Computed values

GGA-PBEsol run on orthorhombic perovskite potassium niobate (remark: without LO-TO splitting) finished: top zone-centre optical mode = 574 cm⁻¹ [measured: highest zone-centre phonon = 600 cm⁻¹ (orthorhombic perovskite, ceramic, 300 K, Raman)]
B3LYP run on BaSrZrTiO6 (space group P4/n, #85) finished: calculated energy band gap = 4.3 eV
r²SCAN run on MgCoMn3O8 (space group R-3m) finished: highest spin magnetic moment among all atomic sites = 2.950 Bohr magnetons
HSE06@PBE run on Mg2ZnO3 (space group P-6m2), +2.4% uniaxial strain along [1-100] finished: calculated energy band gap = 3.5 eV
r²SCAN run on SiSI2 (space group C2/m, #12), constrained to the SiSeI2 lattice finished: mean density of states in a window of roughly ±0.2 eV centred on EF = 0.420 states/eV per atom
GGA-PBE run on CsYO2 (space group P63/mmc, #194) finished: direction-averaged hole mass mh (harmonic mean) = 1.058 m0
GGA-PBE run on Cs2LaYZn2Te6 (space group C2/m), -1% uniaxial strain along [001] finished: a-axis lattice constant = 17.34 Å, unit-cell parameter b = 4.522 Å, lattice parameter c = 11.87 Å, mass per unit volume = 4.958 g cm⁻³, mean NN distance = 2.973 Å, distance from zinc to the closest atom in its first coordination shell = 2.655 Å
PBEsol+U run on LiCrAsBr (space group P3m1, #156) finished: V/N = 19 Å³ per atom
vdW-DF run on cubic lead fluoride, under biaxial strain of +2.4% in the (001) plane, other dimensions fixed finished: effective mass of electrons = 0.67 m0
r2SCAN0 run on cubic lead titanate (space group Pm-3m, #221), optimized from Pm-3m input geometry finished: calculated minimum direct band gap = 3.779 eV
GGA-PBEsol run on half-Heusler ScPdSb (space group F-43m, #216) finished: Poisson's ratio from the Hill-averaged bulk and shear moduli = 0.301, aggregate compressional wave velocity VP = 4.971 km/s, isotropic aggregate VS = 2.651 km/s, ΘD (elastic) = 320.9 K
GGA-PBEsol run on In3AlO6 (space group R3, #146), biaxially strained by +1.6% in the (0001) plane (remark: doubtful) finished: direction-averaged hole mass mh (harmonic mean) = 2.637 m0
LDA run on MgSn2O3, 2D slab, uniaxial strain of +4% parallel to the shortest primitive vector, no Poisson relaxation finished: effective mass of electrons = 0.87 m0
PBE+D3(BJ) run on WMoSSe3 (space group P3m1, #156), biaxially strained by +3% in the (0001) plane finished: V/N = 20 Å³ per atom
WC run on MnS (space group R-3m), +1.6% uniaxial strain along [0001], other dimensions held finished: highest spin magnetic moment among all atomic sites = 4.130 Bohr magnetons, strain-induced change in total energy = 1.728 meV/atom, σ (uniaxial, tension positive) = 2.076 GPa [measured: unstrained MnS (α, Fm-3m): ordered moment = 5 μB (for Mn, low temperature, neutron diffraction)]
PET-OMAD-S (machine-learned potential) run on CuSe (space group Cmcm) finished: V/N = 19 Å³ per atom [measured: CuSe (P63/mmc): volume = 19.31 Å³/atom (diffraction)]
GGA-PBEsol run on dolomite-type BaB2TiO6, uniaxial [0001] strain of +2% finished: lowest zone-center optical phonon frequency (negative if imaginary) = 86.09 cm⁻¹, orientationally averaged electronic relative permittivity εr,∞ = 4.142, n∞ (orientational average) = 2.035, ne − no = -0.251
PET-OMat-S (machine-learned potential) run on In6PNAs4 (space group Pmm2), -1.2% biaxial strain in the (001) plane finished: strain-induced change in total energy = 1.710 meV/atom, average in-plane stress (tensile positive) = -0.895 GPa
LDA run on SiGe (space group Pmm2, #25) finished: lowest zone-center optical phonon frequency (negative if imaginary) = 71.62 cm⁻¹
LDA run on Si4GeC3 (space group P-43m, #215), uniaxial [111] strain of +1% (remark: doubtful) finished: mean density of states in a window of roughly ±0.2 eV centred on EF = 0.106 states/eV per atom
SCAN run on LaBiLu2O6 (space group Pm, #6), constrained to the LaYLu2O6 lattice finished: calculated minimum direct band gap = 3.682 eV
PET-OMAD-S (machine-learned potential) run on cubic Laves phase MgZn2, initial structure: Fd-3m finished: heat of formation = -0.1 eV/atom [measured: MgZn2 (P63/mmc): formation enthalpy = -32.7 kJ/mol, or -0.113 eV/atom (298 K, tin solution calorimetry)]
r²SCAN run on YFe5 (space group P6/mmm, #191) finished: magnetization M = 1.9 μB/atom
LDA run on YScIn2N4 (space group P2/m, #10) (remark: doubtful) finished: direction-averaged hole mass mh (harmonic mean) = 0.414 m0